Simulation summary

α-ZrW2O8 by r²SCAN => formation energy -2.7 eV/atom
portlandite (Ca(OH)2) by optB88-vdW => c33 48.1 GPa, c44 13.6 GPa, c66 36.5 GPa [observed: C33 32.6 GPa (portlandite), C44 12 GPa (single crystal, Brillouin scattering), C66 36.3 GPa (single crystal, Brillouin scattering)]
livingstonite (HgSb4S8) by PBE => formation energy -0.2 eV/atom
celestine (SrSO4) (Pnma) by BLYP => lattice parameter a 8.528 Å, unit-cell parameter b 5.561 Å, cell parameter along the c axis 7.033 Å [observed: a = 8.371, b = 5.355, c = 6.87 Å (diffraction, on the paper's own axes)]
tetragonal ADA (NH6AsO4) by r2SCAN+rVV10 => cell volume per atom 9 Å3/atom [observed: volume 9.53 Å³/atom (diffraction)]
Heusler Co2TiSn (Fm-3m) by BLYP => lattice parameter a 6.177 Å [observed: a = 6.077 Å]
Mn3O4 (I41/amd) by BLYP => calculated smallest direct gap 1.14 eV
B20 FeGe (P213) by revPBE+D3 => Fe spin magnetic moment ms 1.12 μ_B [observed: ordered moment 1 μB (cubic B20, for Fe, quoted from earlier work)]